Computed values

r²SCAN predicts that the (110) surface of Rh2NiAl in Fm-3m (6.2 Å film) has a mean distance to the nearest neighbour of 2.523 Å, a distance between the film's outermost nuclei of 4.219 Å and a shortest distance between two atoms of 2.487 Å.

r²SCAN predicts that Pt5AgZn6 in Cmmm has a density of states within about 0.4 eV of the Fermi level of 0.213 states/eV per atom.

PET-OMat-S (machine-learned potential) gives In12SeS3 in R-3m a volume of 26.9 Å³/atom.

r²SCAN gives the (100) face of tetragonal Pt8Ga intermetallic in I4/mmm, no. 139 (8.3 Å film) a density of states within about 0.2 eV of the Fermi level of 1.119 states/eV per atom.

r²SCAN predicts that v_Co^0 in tetragonal V2Co2Zn intermetallic in P4/mbm, no. 127 (30-atom cell, from the pure elements) has a formation energy of 1.20 eV.

HSE06 gives the (001) face of monoclinic RuO2 (ruthenium oxide) in C2/m, no. 12 (10.8 Å film) a work function of 5.83 eV. In experiments on RuO2 (P42/mnm), the work function is 5.1 eV.

MACE-MPA-0 (machine-learned potential) gives In_Tl in tetragonal KTlTe2 (potassium thallium telluride) in I4/mcm, no. 140 (1 in 8) a substitution energy of -0.63 eV.

GW (G0W0@r²SCAN) predicts that Ge substituting for Ga in CsGaS3 in P21/c (1 in 8) (remark: doubtful) has a theoretical widest gap near the Fermi level of 1.830 eV. In experiments on CsGaS3 (P21/c), the optical gap is 2.78 eV (at an unstated temperature, by diffuse reflectance spectroscopy, on a powder).

PBEsol predicts that Zn_Ag (3-fold site) in orthorhombic Ag2BiO3 (silver bismuth oxide) in Pnn2, no. 34 (1 in 8) has a substitution energy of -1.94 eV.

BEEF-vdW gives rhombohedral Ni(10-11) in R-3m, no. 166 (10.5 Å film) a work function of 5.15 eV. Measurements on Ni (phase not stated) find a work function of 5.15 eV (clean surface in vacuum).

GAM predicts that trigonal HfZr2MoN4 (hafnium zirconium molybdenum nitride) in P3m1, no. 156 has a density of states within about 0.4 eV of the Fermi level of 0.553 states/eV per atom.

PBEsol predicts that MgH4O2At2 in C2/m has a theoretical widest gap near the Fermi level of 2.619 eV and a theoretical gap between filled and empty levels of 2.619 eV.

r²SCAN+D3(BJ)-ATM gives v_V^0 in trigonal BaV2F6 (barium vanadium fluoride) in P-31m, no. 162 (27-atom cell, from the pure elements) (remark: not the ground state; doubtful: it includes the strain energy of another functional's geometry) a formation energy of 0.86 eV.

PBEsol gives the (010) face of orthorhombic ScZrZn2 intermetallic in Cmcm, no. 63 (14.0 Å film) a surface energy of 1.64 J/m2.

HSE12s predicts that layered LiMoO2(10-10) in R-3m, no. 166 (8.0 Å film) (remark: doubtful: the cells may differ in a second way, such as a distortion that only some of them made, so their differences needn't come from the stated change) has a density of states within about 0.2 eV of the Fermi level of 0.127 states/eV per atom.

r²SCAN+D3(BJ) predicts that trigonal VSn3Se8 (vanadium tin selenide) in P-3m1, no. 164 has a density of states within about 0.4 eV of the Fermi level of 0.529 states/eV per atom, a spin polarisation near the Fermi level of 39.76 % and a largest spin moment on one atom of 1.531 μB.